Simulation summary

| Formula | Space group | Case | measured | Theory | Remark | Result |
|---|---|---|---|---|---|---|
| orthorhombic Ni$_3$Au$_3$InSn | Pmm2 | - | - | r2SCAN meta-GGA | - | net moment 0.12 μB/atom |
| cubic rubidium chloride | Pm$\bar{3}$m | ε$_{biax}$ = +2.4% in the (110) plane | unstrained RbCl (Fm-3m): volume 35.60 Å³/atom (diffraction) | MACE-MPA-0 (machine-learned potential) | - | volume 32.7 Å³/atom |
| monoclinic palladium dibromide | C2/c | - | - | GW (G₀W₀@LDA) | - | calculated band gap 1.51 eV |
| hcp aluminium | - | - | Al (Fm-3m): longitudinal speed of sound 6.36 km/s (polycrystal, commercial purity foil, ultrasonic velocity), transverse speed of sound 3140 m/s, or 3.14 km/s; Al (face-centered cubic, Fm-3m): Poisson's ratio 0.34 | DFT (PBEsol) | - | elastic constant C13 56.23 GPa; elastic constant C33 114.2 GPa; elastic constant C44 11.38 GPa; Poisson's ratio (Hill average) 0.378; longitudinal speed of sound in a polycrystal 6.266 km/s; transverse speed of sound in a polycrystal 2.773 km/s |
| rhombohedral Ge$_7$Si$_3$ | R3m | - | - | DFT (PBEsol) | - | lowest optical phonon at the zone centre (negative if imaginary) 46.97 cm⁻¹ |
| antiperovskite Sc$_3$InN | - | -4.5% biaxial strain in (001), no Poisson relaxation | - | PET-MAD-S 1.6 (machine-learned potential) | - | lowest optical phonon at the zone centre (negative if imaginary) 173.8 cm⁻¹ |
| IrCo | R-3m | -0.8% uniaxial strain along [11-20] | - | PET-OMat-S (machine-learned potential) | not the ground state | volume 12.8 Å³/atom |
| Sr6GaN5 | P63/mcm | - | - | HSE06@PBE | - | calculated band gap 1.26 eV |
| rhombohedral PbHgTe$_2$ | R$\bar{3}$m | - | - | PET-MAD-S 1.6 (machine-learned potential) | - | elastic constant C44 6.08 GPa |
| tin(IV) sulfide | - | ultrathin sheet, uniaxial ε = +2% along the shortest lattice translation | - | DFT (PBE) | - | electron affinity 5.40 eV |
| orthorhombic Ca$_2$Ni$_4$Ag$_3$ | Cmcm | - | - | DFT (PBE) | - | largest spin moment on one atom 0.200 μB |
| tetragonal HfZr$_3$O$_8$ | P$\bar{4}$2m | +2% biaxial strain in (001), no Poisson relaxation | - | DFT-LDA | - | calculated band gap 3.72 eV |